{"compound": "SnS2", "system": "sheet, uniaxial strain of -0.8% parallel to the shortest primitive vector", "method": "PET-OMat-S (machine-learned potential)", "strain energy [meV/atom]": 0.548, "uniaxial membrane stress (negative in compression) [N/m]": -0.547}
{"compound": "ScPb2NbO6", "space_group": "Amm2", "method": "DFT-PBEsol", "remark": "doubtful: it includes the strain energy of another functional's geometry", "ΔE_f [eV/atom]": -2.4}
{"compound": "ordered Cd0.25Zn0.75O", "space_group": "Cm", "method": "PBEsol+D3(BJ)", "remark": "doubtful: the gap is so narrow that the bands may be inverted", "hole eff. mass (directional harmonic avg.) [m₀]": 0.207}
{"compound": "wurtzite GaAs", "system": "+3.6% strain along the [11-20] axis, no transverse cell relaxation", "measured": "GaAs (P63mc): highest zone-centre phonon 267 cm⁻¹ (nanostructure, Raman scattering at room temperature)", "method": "PET-OMAD-S (machine-learned potential)", "remark": "without LO-TO splitting", "maximum zone-center phonon frequency (no LO-TO splitting) [1/cm]": 244}